When hcp Y (10-10) in P6_3/mmc (15.6-Å-thick slab) is calculated with r2SCAN+rVV10, the work function is 3.46 eV. Experimentally, Y (hcp, P63/mmc) has a work function of 3.1 eV (polycrystal).

When ZrPtSi (110) in F-43m (4.3-Å-thick slab) is calculated with PBE, the work function is 3.77 eV.

We ran PBEsol on AgCuO (100) in P4_322 (8.8-Å-thick slab) and found that its work function is 5.45 eV.

When trigonal Te (0001) (9.9-Å-thick slab) is calculated with HSEsol, the work function is 4.70 eV. As measured, Te (hexagonal, P3121) has a work function of 4.95 eV.

When C54 TiSi2 (001) in Fddd (6.4-Å-thick slab) is calculated with PBEsol, the work function is 3.83 eV. In the lab, TiSi2 (Fddd) shows a work function of 3.95 eV.

We ran rev-vdW-DF2 on hexagonal Pd2Ge (10-10) (11.5-Å-thick slab) and found that its work function is 4.91 eV.

We ran PBE on Fe2CoNi (100) in I-4m2 (5.3-Å-thick slab) and found that its work function is 4.47 eV.

We ran r2SCAN on ZrN (10-10) in P6_3/mmc (5.5-Å-thick slab) and found that its work function is 3.87 eV. In experiments on ZrN (Fm-3m), the work function is 3.9 eV.

We ran PBE on the (001) surface of Fe in Fm-3m (13.6 Å film) (remark: doubtful) and found that its work function is 4.54 eV. Experimentally, Fe (Im-3m) has a work function of 4.67 eV ((001) face).

When the (010) surface of lautite (CuAsS) in Pnma (3.8 Å film) is calculated with WC, the work function is 5.04 eV.

We ran PBE on hcp Lu (10-10) (12.2-Å-thick slab) and found that its work function is 3.46 eV. Measurements on Lu (P63/mmc) find a work function of 3.3 eV (experimental value quoted from Michaelson's 1977 compilation).

When face-centered cubic Co (110) (8.7-Å-thick slab) is calculated with r2SCAN, the work function is 4.56 eV. In experiments on Co (fcc, Fm-3m), the work function is 5 eV.

We ran PBEsol on Au3Bi (100) in Pmmn (6.8-Å-thick slab) and found that its work function is 4.54 eV.

We ran PBE on the (110) surface of LaAu in Pm-3m (21.0 Å film) and found that its work function is 2.10 eV.

When a nanosheet of WMo3SeTe7 in Pm (number of layers: 2) is calculated with PBE+D3(BJ), the work function is 4.38 eV.

When the (010) surface of AgAu2 in Immm (8.2 Å film) is calculated with PBE+D3(BJ), the work function is 4.65 eV.

When ThCo2Si2 (100) in I4/mmm (8.0-Å-thick slab) is calculated with r2SCAN, the work function is 4.09 eV.

We ran r2SCAN on the (10-10) surface of BaMg2 in P63/mmc (17.0 Å film) and found that its work function is 2.33 eV.

When a sheet of SbTaSe4 in Cm (2 layers) is calculated with r2SCAN, the work function is 5.53 eV.

We ran PBE on RuCuAl4 (100) in I422 (12.0-Å-thick slab) and found that its work function is 4.13 eV.

We ran PBE on a nanosheet of La3LuTe12 and found that its work function is 4.91 eV.

We ran PBEsol on FeCoTe2 (100) in Imm2 (9.8-Å-thick slab) and found that its work function is 4.57 eV.

We ran PBEsol on CoB (010) in Pnma (4.6-Å-thick slab) and found that its work function is 5.45 eV.

When RhNiAs (100) in P4/nmm (8.9-Å-thick slab) is calculated with PBEsol, the work function is 4.96 eV.